DFT results

ZnAl2Se2S2 (Imma, orthorhombic), (1 0 1) slab by DFT (r2SCAN) (remark: may be polar) => E_surf 1.04 J/m2
Y12Co6Ga (Im-3) by DFT (r2SCAN) => volume per atom 23.9 Å³/atom
Mg8ZnN6 (P63/mcm) by DFT (r2SCAN) => formation energy per atom -0.79 eV atom⁻¹
Sc4Ni3Sn4 (R3) by DFT (r2SCAN) => volume per atom 20.6 Å³/atom
Mg2Al2Te2Se3 (P-3m1, trigonal) by DFT (r2SCAN) => elastic shear modulus 15 GPa, Young's modulus E 38 GPa
wurtzite GaP (P63mc) by the RPA on a second structure type (on r2SCAN's orbitals) => random phase approximation (RPA) energy difference, rocksalt (RS) minus this structure 485 meV per atom
KInSe2 (I4/mcm), (110) surface by r2SCAN+rVV10 => E_vac − E_VBM 3.75 eV
Ag5Zn4Al intermetallic (P4/mmm, tetragonal) by revTPSS => total magnetic moment per atom 0.00 μB per atom
titanium sulfide TiS (P-6m2, hexagonal) by DFT (r2SCAN) => elongation at peak tensile stress 36 %, c-axis ideal tensile strength σ_ideal 54.0 GPa
yttrium rhodium silicide YRh2Si2 (I4/mmm, tetragonal) by DFT (r2SCAN) => elastic shear modulus 96 GPa, Young's modulus E 242 GPa
half-Heusler TiPdGe by DFT (r2SCAN) => computed bandgap energy 0.75 eV
cadmium zinc sulfide Cd4ZnS5 (I-4, tetragonal) by r2SCAN+rVV10 => elastic shear modulus 19 GPa, Young's modulus E 52 GPa
mullite-type Bi2Fe4O9 by r2SCAN+U => highest magnetic moment on any atom 3.95 μ_B, saturation magnetic polarisation J_s 0.00 T, energy change from FM to the most stable non-FM ordering -191 meV per magnetic atom; vs measured: ordered moment 3.73 μB (single crystal, for Fe, 15 K, single-crystal neutron diffraction)
yttrium molybdenum oxide YMo16O44 (P1, triclinic) by a test of r2SCAN+U's magnetic order (no splitting calculated) (remark: not an altermagnet) => average altermagnetic spin splitting (HSE06) 0.000 eV
Cu3SiO4 (P4/n, tetragonal) by r2SCAN+U => D_calc 4.90 g/cm^3, E_compound − E_competing phases 126 meV per atom
InAsO3 (R3m, rhombohedral) by DFT (r2SCAN) => volume per atom 15.6 Å³/atom
indium aluminum nitride In3AlN4 (I-42m, tetragonal), (1 1 2) slab by DFT (r2SCAN) (remark: may be polar) => E_surf 2.37 J/m2
ScAlCO (P63mc) by hybrid DFT (HSE06) => computed minimum vertical gap between the valence and conduction bands 3.45 eV
ZnAl2O4 spinel by DFT (r2SCAN) => total magnetic moment per atom 0.00 μB per atom
cubic perovskite SrNbO3 by DFT (r2SCAN) => volume per atom 13.2 Å³/atom; vs measured: SrNbO3 (Pnma): volume 13.07 Å³/atom (diffraction)
magnesium boride MgB4 (Pnma, orthorhombic) by hybrid DFT (HSE06) => computed minimum vertical gap between the valence and conduction bands 1.11 eV
FeNiSb4 (P2/m) by DFT (r2SCAN) => B_0 82 GPa
CeNiBC (P4/nmm, tetragonal) by r2SCAN+DMFT at 600 K with a fixed double counting and no 4f levels on trivalent Ce => smaller of the magnetic-ion shares of the valence and conduction band edge states in DMFT, taken as 0 when no gap exists or a wide band sets it 0.00 %
Mg2SeS (R3m, rhombohedral) by DFT (r2SCAN) => volume per atom 24.4 Å³/atom
Li5Fe7O12 (C2) by derived from the RPA on the spins' coupling (on r2SCAN+U's orbitals) => RPA stabilisation of the most favourable antiparallel state with respect to the ferromagnet 43 meV per magnetic atom
lanthanum manganese silicide LaMn2Si2 (I4/mmm, tetragonal) by DFT (PBEsol) => D_calc 6.14 g/cm^3, E_compound − E_competing phases 22 meV per atom, N(E_F) 0.65 per eV per atom
chalcopyrite CdSnP2 (I-42d) by DFT (r2SCAN) => electron effective mass in the lightest direction 0.08 m_0, largest principal value of the conduction-band effective mass tensor 0.08 m_0, interband spacing to the next-higher band at the electron band edge 1.01 eV, minimum CB to CB+1 separation ΔE_min around the CBM 0.92 eV, energy separation between the CBM and the opposite-spin conduction band edge 0.00 eV, minimum eigenvalue of the hole effective-mass tensor 0.32 m_0; vs measured: electron mass 0.035 m_e (density-of-states)
magnesium cadmium telluride MgCd3Te4 (Amm2, orthorhombic) by hybrid DFT (HSE06) => computed bandgap energy 1.91 eV
AgAsO3 (R-3, rhombohedral) by hybrid DFT (HSE06) => computed minimum vertical gap between the valence and conduction bands 2.21 eV
silver mercury aluminum telluride AgHg2AlTe4 (I-4, tetragonal) by r2SCAN+rVV10 => total magnetic moment per atom 0.00 μB per atom
barium yttrium fluoride BaY2F8 (I222, orthorhombic) by DFT (r2SCAN) => formation energy per atom -4.38 eV atom⁻¹
Ti5Tc4Cu intermetallic (P4/mmm, tetragonal) by PBEsol+DMFT at 600 K with a fixed double counting, paramagnetic => paramagnetic DMFT band gap 0.0 eV, DMFT mass enhancement 1.12, coefficient of the T-linear electronic heat capacity per formula unit in DMFT 21.4 mJ/(mol K²), largest equal-time local moment ⟨m_z²⟩^(1/2) from dynamical mean-field theory (DMFT) 1.67 μ_B, largest PM-state long-lived site magnetic moment along one axis calculated with DMFT 0.11 μ_B